| formula | symmetry | case | theory | volume [Å³/atom] | measured |
|---|---|---|---|---|---|
| MgZn3Se3Te | Amm2 | - | DFT-LDA | 24 | - |
| gamma-CuTi | P4/nmm | - | DFT-LDA | 13 | volume = 14.22 Å³/atom (diffraction) |
| Li2LuO6I | R-3 | at 8 GPa | vdW-DF2 | 12 | - |
| YPt3P | P4mm | - | AM05 | 17 | - |
| calcium scandium copper germanide CaScCu2Ge2 | P-3m1 | - | HSE06 hybrid DFT | 18 | - |
| KAu intermetallic | Fm-3m | - | r2SCAN meta-GGA | 37 | - |
| YScAu | I4mm | - | SevenNet-l3i5 (machine-learned potential) | 24 | - |
| Ga3AsS2 | Immm | - | DFT-LDA | 17 | - |
| cobalt rhodium silver telluride CoRhAg2Te8 | C2/m | - | r2SCAN meta-GGA | 27 | - |
| barium tin sulfide BaSn2S3 | I4/mmm | - | HSE06 hybrid DFT | 28 | BaSn2S3 (P21/m): volume = 26.70 Å³/atom (diffraction) |
| B8 BaO | - | ε_[1-100] = -2.4%, uniaxial | WC | 20 | - |
| thallium indium sulfide TlInS | Cmcm | - | DFT (PBEsol) | 27 | - |
| LaNiBi intermetallic | F-43m | - | AM05 | 24 | - |
| Y6Ge3Se2S | C2/m | +0.75% biaxial strain in the (001) plane | DFT (PBEsol) | 24 | - |
| ordered Ca0.5Ba0.5TiO3 | Amm2 | - | r2SCAN meta-GGA | 13 | - |
| Ba3MoO6 | C2/m | - | PET-MAD-S 1.6 (machine-learned potential) | 17 | - |
| MoSi2-type AlAu2 | - | -0.5% (001) biaxial strain | MACE-MPA-0 (machine-learned potential) | 17 | - |
| YTi2Al6 intermetallic | P6/mmm | - | HSE06 hybrid DFT | 17 | - |
| Sr2Ir2GaSi | P4mm | - | PET-MAD-S 1.6 (machine-learned potential) | 23 | - |
| rock-salt SrO | Fm-3m | -1.2% (110) biaxial strain | WC | 17 | unstrained SrO (Fm-3m): volume = 17.19 Å³/atom (298 K, diffraction) |
| VW | Pm-3m | - | DFT (PBEsol) | 14 | - |
| MoCs2OF5 | I4mm | - | PBEsol0 | 21 | - |
| cesium strontium manganese bromide Cs2SrMnBr6 | P-3m1 | - | r2SCAN meta-GGA | 39 | - |
| Cd4TeSe3 | Pm-3m | - | r2SCAN meta-GGA | 24 | - |
| Ba2Sc2O5 | P4/mmm | - | LAK | 16 | - |
| barium platinum gold germanide BaPtAuGe2 | I-4m2 | - | r2SCAN meta-GGA | 23 | - |
| L21 AlCo2Mn | - | -0.8% (001) biaxial strain | r2SCAN-L | 11 | - |
| 4H-SiC | P63mc | started as P63mc | DFT-LDA | 10 | SiC (R3m): volume = 10.33 Å³/atom (diffraction) |
| ZrIrCoAl | F-43m | - | r2SCAN meta-GGA | 15 | - |
| sodium lead chloride NaPbCl3 | Pm | - | r2SCAN meta-GGA | 34 | - |
| Ti4Ru intermetallic | I4/m | - | optPBE-vdW | 16 | - |
| vanadium platinum germanide VPtGe | P21/m | +4.5% (100) biaxial strain | DFT (PBEsol) | 15 | - |